DFT results

Task: estimate the r²SCAN result for Al8Fe4Mg (I4/mmm, tetragonal).
Answer: volume 14.3 Å³ per atom

Q: What does r²SCAN give for CoK2MnO4 (I-4, tetragonal)?
A: The volume is 14.6 Å³ per atom.

Q: What does r²SCAN give for Cu3Mg3Ni2Sb3 (P3m1, trigonal)?
A: The volume is 17.5 Å³ per atom.

Task: estimate the r2SCAN+U result for Ba2CoO6Tc (Fm-3m, cubic).
Answer: volume 13.1 Å³ per atom

Task: estimate the r²SCAN result for Rh3TlPb2 (P6/mmm).
Answer: volume 20.9 Å³ per atom

Q: What does r²SCAN give for S2TiZr (P-6m2, hexagonal)?
A: The volume is 16.4 Å³ per atom.

Task: estimate the r²SCAN result for beta-manganese dioxide.
Answer: volume 9.2 Å³ per atom
In the lab, it shows a volume of 9.25 Å³/atom (diffraction).

Task: estimate the r²SCAN result for B8Cl2O11 (Cmc2_1, orthorhombic).
Answer: volume 9.0 Å³ per atom